Simulation summary

compound  space group  system  functional  remark  result  experiment
YGaTe₂  Amm2  -  MS-PBEl  doubtful: this method may have relaxed the cell to another structure than the given one  average volume per atom 26.7 Å³ per atom  -
ScAlTa₂O₈  Imm2  -  LDA  doubtful: it includes the strain energy of another functional's geometry  ΔH_f -3.38 eV per atom  -
Ta₂N (ditantalum nitride)  P3̄1m  -  r2SCAN  -  ΔH_f -1.03 eV per atom  formation enthalpy -270.7 kJ/mol, or -0.9352 eV/atom (298.15 K, combustion bomb calorimetry)
HfTi₂MoN₄  P3m1  -  LDA  -  electronic DOS in a window of about ±0.2 eV centered on the Fermi energy 0.556 states/eV per atom  -
CsZn₄BiAs₂  P4/mmm  under uniaxial strain of -1% in the [001] direction  HSE06  -  strain energy per atom 0.358 meV atom⁻¹; σ (uniaxial, tension positive) -0.407 GPa  -
Ta3CrMo2Co3Pt3  P-1  -  PET-OMat-S (machine-learned potential)  -  average volume per atom 14.5 Å³ per atom  -
ScAlN₂  C2/m  -  DD-r2SCANH  -  theoretical VBM–CBM gap 2.00 eV  -
CaMgGe  F4̄3m  -  PBEsol  -  bulk elastic modulus 44 GPa  -
BaSr₃O₄  Cmmm  -  HSE06  -  ΔH_f -2.73 eV per atom  -
Zn₂SnSiSbAs₃  P1  -  PBEsol  -  bulk elastic modulus 63 GPa  -
Ba2AgAs  R-3m  -  HSE06  -  theoretical VBM–CBM gap 1.14 eV  -
Al2ZrO5  Cmcm  -  PBEsol  -  bulk elastic modulus 168 GPa  -
Ge₅Sn₃C₆  Cm  -  r2SCAN  doubtful: two programs disagree under PBEsol  lattice parameter a 28.75 angstrom; conventional-cell β 95.44 degrees  -
AlSnSbTe₄  R3m  -  optPBE-vdW  -  ΔH_f -0.25 eV per atom  -
Na4BrF3  Pm-3m  -  HSE06+BSE  -  electron–hole binding energy of the lowest direct excitonic state 1.414 eV; energy of the first bright exciton 5.439 eV; 589 nm refractive index with excitonic contributions included 1.572  -
Sc₂AuAg  P4/mmm  -  MACE-MPA-0 (machine-learned potential)  -  average volume per atom 20.1 Å³ per atom  -